Q: What does vdW-DF-cx give for CdI2-type PtSe2 ((0001) biaxial strain, ε = -2%)?
A: The cell volume per atom is 19.9 Å³ per atom.
Experimentally, unstrained PtSe2 (P-3m1) has a volume of 20.18 Å³/atom (diffraction).

Task: estimate the optB86b-vdW result for fcc La in Fm-3m.
Answer: cell volume per atom 35.1 Å³ per atom
Experiment gives La (Fm-3m) a volume of 37.13 Å³/atom (diffraction).

Q: What does r2SCAN give for Na4PbO3 in Cc?
A: The cell volume per atom is 17.1 Å³ per atom.

Task: estimate the PBE result for ScFeNiSi3 in I4/mmm.
Answer: cell volume per atom 14.4 Å³ per atom

Task: estimate the optB88-vdW result for Pd.
Answer: cell volume per atom 15.4 Å³ per atom
Experimentally, it has a volume of 14.75 Å³/atom (diffraction).

Q: What does PBE+D3(BJ) give for ordered W0.25Mo0.75S1.5Se0.5 in Cm (under 2 GPa pressure)?
A: The cell volume per atom is 17.3 Å³ per atom.

Q: What does PBEsol give for Ti4CN3 in C2/m (+1.6% uniaxial strain along [100])?
A: The cell volume per atom is 9.5 Å³ per atom.

Q: What does PET-OMat-S (machine-learned potential) give for TaGa3 in I4/mmm (under 6 GPa pressure)?
A: The cell volume per atom is 15.4 Å³ per atom.
In the lab, TaGa3 (I4/mmm) at ambient pressure shows a volume of 16.05 Å³/atom (diffraction).

Task: estimate the MACE-MPA-0+D3(BJ) (machine-learned potential) result for 1T-HfS2 ((0001) biaxial strain, ε = -1%).
Answer: cell volume per atom 21.3 Å³ per atom

Q: What does PBEsol give for Pb3ZrTi2O9 in Pm?
A: The cell volume per atom is 13.2 Å³ per atom.

Q: What does PBE give for TaSiC2 in P3m1?
A: The cell volume per atom is 12.4 Å³ per atom.

Task: estimate the SevenNet-l3i5 (machine-learned potential) result for Ag4SrCS in P-6m2.
Answer: cell volume per atom 21.1 Å³ per atom

Q: What does PBEsol give for Na3As in Fm-3m (-1.5% uniaxial strain along [110])?
A: The cell volume per atom is 22.0 Å³ per atom.
Experimentally, unstrained Na3As (P63/mmc) has a volume of 25.17 Å³/atom (diffraction).

Task: estimate the r2SCAN result for Mg3GaAlO6 in R3m (+1.5% axial strain in the [0001] direction).
Answer: cell volume per atom 10.9 Å³ per atom

Task: estimate the PBEsol result for NiSi2 in Fm-3m.
Answer: cell volume per atom 13.1 Å³ per atom
In experiments on it, the volume is 13.17 Å³/atom (diffraction).

Task: estimate the PBE result for AuCo4GaS8 in F-43m (at 8 GPa).
Answer: cell volume per atom 15.3 Å³ per atom